Within GGA-PBEsol, tetragonal CoMnNi₃Pd₃ in P-4m2 ((001)-plane biaxial strain: +1%) is found to have a density of states within about 0.2 eV of the Fermi level of 1.098 states/eV per atom, a spin polarisation near the Fermi level of -69.20 %, a largest spin moment on one atom of 3.496 μB, an energy relative to the unstrained cell of 1.890 meV/atom and a mean in-plane stress, positive in tension of 2.416 GPa.
Within GGA-PBE, tetragonal GeHfSe₈Zr₂ in P-42m is found to have a volume of 23.5 Å³ per atom.
Within WC, rhombohedral AlInO₃ in R3c is found to have a mean electron mass of 0.28 electron masses.
wurtzite ZnSe in P63mc (+2% biaxial strain in the (0001) plane) was studied in GW (G₀W₀@PBE), where its calculated band gap equals 2.00 eV. In the lab, unstrained ZnSe (wurtzite, P63mc) shows a band gap of 2.8 eV.
rhombohedral Cd₄MnSe₅ in R3m (4 GPa) was studied in r²SCAN, where its largest spin moment on one atom equals 4.384 μB.
Within PBE0@PBE, orthorhombic sodium niobate (NaNbO₃) in Amm2 is found to have a calculated smallest direct gap of 5.606 eV. In the lab, NaNbO3 (Pbcm) shows a smallest direct gap of 4.45 eV (295 K, spectroscopic ellipsometry).
Within GGA-PBE, Bi2FeAlO6 in P4/mmm (at 6 GPa) (remark: doubtful) is found to have a net moment of 0.25 μB per atom.
tetragonal N₃Ti₂Zr in I4/mmm (-4.5% strain applied along the [100] axis) was studied in GGA-PBEsol, where its lattice constant c equals 13.07 Å, its density equals 6.315 g/cm³, its mean distance to the nearest neighbour equals 2.081 Å, its shortest distance from Zr to its first shell of neighbours equals 2.149 Å, its longest distance from Zr to its first shell of neighbours equals 2.221 Å and its mean transverse strain equals 1.175 %.
hexagonal AlC₂GeTi₄ in P-6m2 was studied in r2SCAN+rVV10, where its density of states within about 0.2 eV of the Fermi level equals 0.375 states/eV per atom.
Within GLLB-SC, orthorhombic lead hafnate (PbHfO₃) in Amm2 is found to have a hole mass (harmonic mean over directions) of 0.669 m_e.
Within r²SCAN, rhombohedral C₄Ti₂WZr in R-3m ((0001)-plane biaxial strain: -3%) is found to have a volume of 10.4 Å³ per atom.
Within GFN1-xTB (tight binding), rhombohedral Ge₃Si₂ in R-3m ((0001)-plane biaxial strain: +2.4%) is found to have a calculated smallest direct gap of 0.187 eV.